Formula & Symmetry & Case & lab value & Method & Remark & Result \\
\hline
Nb4Si2CN & P-3m1 & - & - & PBEsol & - & formation energy from the elements -0.75 eV/atom \\
Ag & Fm-3m & -3% biaxial strain in the (001) plane & - & PBEsol & doubtful & E$_{strain}$ 9.644 meV atom⁻¹ \\
rock-salt LaS & Fm-3m & - & volume 25.08 Å³/atom (diffraction) & PBE & - & volume 25.8 Å^3/atom \\
Hf$_2$N$_4$TiZr & I$\bar{4}$m2, no. 119 & - & - & PBE & - & volume 11.4 Å^3/atom \\
rutile stannic oxide & - & P = 12 GPa & SnO2 (rutile, P42/mnm) at ambient pressure: band gap 3.7 eV (0 K) & HSE06@PBE & - & calculated direct band gap 3.381 eV \\
zinc(II) oxide & F$\bar{4}$3m, no. 216 & uniaxial strain ∥ [110]: +2.4% & unstrained ZnO (P63mc): volume 11.80 Å³/atom (diffraction) & MACE-MPA-0 (machine-learned potential) & - & volume 12.5 Å^3/atom \\
GaN$_2$Y & P3m1, no. 156 & - & - & GW (G0W0 from PBE) & - & calculated direct band gap 1.848 eV \\
B11 CuTi & - & P = 3 GPa & CuTi (P4/nmm) at ambient pressure: volume 14.22 Å³/atom (diffraction) & MACE-MPA-0 (machine-learned potential) & - & volume 14.1 Å^3/atom \\